[phonons at Γ and the response to a field (r2SCAN+rVV10)] triclinic Tl₂GeS₃ in P-1: static permittivity, as AMSET was given it = 20.2, polar phonon's effective energy = 17 meV
[hybrid DFT (HSE06)] orthorhombic ordered Ga₀.₅Al₀.₅N in Pna2₁: computed least direct gap = 4.40 eV
[hybrid DFT (HSE06)] CuAu-ordered AgInS₂: volume = 25 Å³ per atom; vs experiment: AgInS2 (R-3m): volume 19.76 Å³/atom (diffraction)
[DFT (r2SCAN)] monoclinic SnS₂O₆F₂ in P2₁/c, (10-4) slab: surface energy = 0.1 J/m²
[r2SCAN, without spin-orbit coupling, over all directions] wurtzite MgTe: electron effective mass = 0.20 electron masses
[HSE06+D3] hexagonal Li₃Sb in P6₃/mmc: magnetic moment = 0.0 μB per atom
[DFT (r2SCAN)] orthorhombic Pd₆Si in Cmcm, (113) slab: surface energy = 1.5 J/m²
[DFT (r2SCAN)] ZnSc₂Se₄ spinel, carriers: electrons, level: amset, length: 16, thickness: 5, oxide: 1, gates: 2, supply: 0.7, off: -8 (remark: with a gap too narrow to bar tunnelling): subthreshold swing of the n-type transistor = 71 mV per decade, drain-induced barrier lowering of the n-type transistor = 62 mV/V
[r2SCAN0] Dy2Ti2O7 in Fd-3m: static dielectric constant = 84
[r2SCAN+rVV10] enargite Cu₃AsS₄: shear modulus = 37 GPa, Young's modulus = 97 GPa; vs experiment: Cu3AsS4 (phase not stated): shear modulus 47.5 GPa (298 K, ultrasound), Young's modulus 132 GPa (298 K)
[at 0 K, r2SCAN] AgBS2 in I-42d: largest clamped Pockels coefficient r = 2.36 pm/V, largest clamped n³r over the permittivity along the field = 4.58 pm/V, clamped n³r in the best direction = 43.4 pm/V
[hybrid DFT (HSE06)] monoclinic RbCu₃Se₂ in C2/m: formation energy = -0.6 eV per atom
[Boltzmann equation in r2SCAN+rVV10] orthorhombic Rb₂Te₃ in Pnma: share of the lattice thermal conductivity that is tunnelling between modes at 300 K by the Boltzmann equation in r2SCAN = 26.91 %, ratio of the best direction's lattice thermal conductivity to the worst's at 300 K by the Boltzmann equation in r2SCAN = 1.32, lattice thermal conductivity in its worst direction at 300 K by the Boltzmann equation in r2SCAN = 0.39 W/(m K), mean width of the phonons, as a share of their frequency, at 300 K by the Boltzmann equation in r2SCAN = 4.30 %, mean lattice thermal conductivity at 300 K by the Boltzmann equation in r2SCAN = 0.47 W/(m K)
[DFT (r2SCAN)] GeSb12O20 in I23: magnetic moment = 0.0 μB per atom
[DFT (r2SCAN)] orthorhombic Y₃AlO₆ in Cmc2₁: density = 4.96 g/cm³, energy above competing phases = 16 meV/atom, cohesive energy = 7.03 eV/atom
[DFT (r2SCAN)] tetragonal BeCdGe₂P₄ in I-4: formation energy = -0.2 eV per atom